First-principles data

With vdW-DF2, we obtain for HfSi3C2Ge2 (space group P-4m2, no. 115) a DOS within ~0.2 eV of E_F of 0.342 states/eV per atom.
Calculations on Tl2HfBr5I (space group I4mm) with r2SCAN+rVV10 yield an E_form of -1.49 eV per atom.
With r²SCAN, we obtain for stannite Cu2CdGeSe4 (space group I-42m, no. 121) (+2% biaxial strain in the (001) plane) a lattice parameter a of 5.892 angstrom, a unit cell dimension c of 10.79 angstrom, a mass density of 5.569 g/cm3, a mean nearest-neighbour (NN) spacing of 2.450 angstrom, a distance from germanium to the closest atom in its first coordination shell of 2.413 angstrom and a distance from germanium to the furthest atom in its first coordination sphere of 2.413 angstrom. In the lab, unstrained Cu2CdGeSe4 (stannite, I-42m) shows a density of 5.707 g/cm³ (300 K, X-ray). In the lab, unstrained Cu2CdGeSe4 (α, stannite type, I-42m) shows a = 5.748, c = 11.053 Å.
Calculations on ordered MgS0.25Se0.75 (space group Pmm2, no. 25) with HSE06 yield a calculated E_g of 3.62 eV.
With GFN1-xTB (tight binding), we obtain for Ag7Cu (space group C2/m, no. 12) a Voigt–Reuss–Hill shear modulus of 21.55 GPa, an E_VRH of 60.66 GPa, a ν_H of 0.407, a v_L (polycrystal) of 3.856 km/s, an isotropic aggregate V_S of 1.524 km/s and a θ_D from the mean sound velocity of 195.1 K.
With TM, we obtain for SnO2 (space group Fm-3m, no. 225) (on the lattice of PbO2) a DOS within ~0.2 eV of E_F of 0.306 states/eV per atom and a ⟨v_F⟩ of 1.605 10⁵ m/s.
Calculations on Lu6Se5 (space group C2/m, no. 12) with PBEsol yield an average distance from the Lu site to its 5 nearest neighbors of 2.770 angstrom.
With r2SCAN+rVV10, we obtain for Hf2TaS2Se4 (space group P3m1, no. 156) (-0.8% uniaxial strain along [0001]) a mean lateral strain ε_lat of 0.047 %.
Calculations on TaMoWReSe8 (space group Pmm2, no. 25) with HSE06+D3(BJ) yield an average volume per atom of 18.8 Å3/atom.
Calculations on NaGaCr2O8 (space group C2/m) (+1.2% biaxial strain in the (100) plane) with HSE06 yield a distance from gallium to the furthest atom in its first coordination sphere of 1.982 angstrom and an out-of-plane strain normal to (100) of -0.812 %.
Calculations on CH3Cl3Sn (space group Pnma, no. 62) (at 3 GPa) with rVV10 yield an average volume per atom of 16.1 Å3/atom. In experiments on CH3Cl3Sn (Pnma) at ambient pressure, the volume is 20.38 Å³/atom (293 K, diffraction).
With r2SCAN+D3(BJ)-ATM, we obtain for C6HF5O (space group Cc, no. 9) (-1% uniaxial strain along [100]) a conduction-band effective mass of 0.65 m_0.
Calculations on Hf6Bi2P (space group P-62m, no. 189) with MACE-MPA-0 (machine-learned potential) yield an E_form of -0.48 eV per atom.
With PBEsol, we obtain for LaCu2Ga2 (space group P4/nmm, no. 129) (on the lattice of SrCu2Ga2) a DOS within ~0.2 eV of E_F of 0.659 states/eV per atom.
With TASK, we obtain for Rb2GeClBr5 (space group I4mm, no. 107) a calculated E_g of 1.96 eV.
With LDA, we obtain for Ni3S4 (space group Fd-3m, no. 227) (at 12 GPa) a calculated E_g of 0.00 eV.
With mBEEF, we obtain for NiAs-type AlAs (space group P63/mmc, no. 194) (-2% biaxial strain in the (0001) plane) (remark: doubtful) a strain energy of 9.188 meV/atom.
With PET-MAD-S 1.6 (machine-learned potential), we obtain for La4Zn2Ga (space group R-3m, no. 166) (remark: without LO-TO splitting) a maximum zone-center phonon frequency (no LO-TO splitting) of 131 cm-1.
Calculations on Cd2Pb3S3Se2 (space group R-3m, no. 166) with mTASK yield a conduction-band effective mass of 0.22 m_0.
With r2SCAN+SOC, we obtain for CeAg3Bi2 (space group P-3m1, no. 164) a net spin moment of 0.17 μB per atom.
Calculations on C14H22CuN4 (space group P-1, no. 2) (at 1 GPa) with optB88-vdW+U (remark: doubtful) yield a conduction-band effective mass of 4.54 m_0.
With PET-OMat-S (machine-learned potential), we obtain for Ir2Co2PtAl5 (space group C2/m, no. 12) an E_form of -0.79 eV per atom.
With rev-vdW-DF2, we obtain for GeGaPSe (space group P3m1, no. 156) (remark: doubtful: the gap is so narrow that the bands may be inverted) a hole effective mass (harmonic mean over directions) of 0.139 m_0.
Calculations on Cr2AgSe4 (space group Fd-3m, no. 227) (spins up-up-down-down) with HSE06 yield a net spin moment of 0.00 μB per atom.
Calculations on Ca6Ga2O (space group Fm-3m, no. 225) with HISS yield a calculated E_g of 0.00 eV.
Calculations on N (space group R-3c, no. 167) with HSE06+D3(BJ) yield a calculated E_g of 9.40 eV. Experimentally, N2 (Pa-3) has an optical gap of 8.5 eV (film, 6 K, VUV absorption).
Calculations on MnBiO3 (space group Pm-3m, no. 221) with PBEsol+DMFT yield a highest long-lived on-site d-electron moment in the paramagnetic (PM) phase of 3.765 μB and a largest instantaneous d-shell moment m_inst of 3.909 μB.
With PBEsol, we obtain for Ru2Ni (space group Pnma) a DOS within ~0.4 eV of E_F of 1.168 states/eV per atom.
Calculations on AgMnS2 (space group P63/mmc, no. 194) with PBEsol yield an average volume per atom of 16.7 Å3/atom.
With HSE06, we obtain for EuCuTeF (space group P4/nmm) a max. atomic spin moment m_s of 6.878 μB.
With MACE-MPA-0 (machine-learned potential), we obtain for ordered Sn1.5Ge3.5C3 (space group R3m, no. 160) (remark: without LO-TO splitting) a maximum zone-center phonon frequency (no LO-TO splitting) of 758 cm-1.
Calculations on TaNb2Mo8 (space group C2/m, no. 12) (+2% biaxial strain in the (001) plane) with HISS+SOC yield a DOS within ~0.4 eV of E_F of 0.381 states/eV per atom.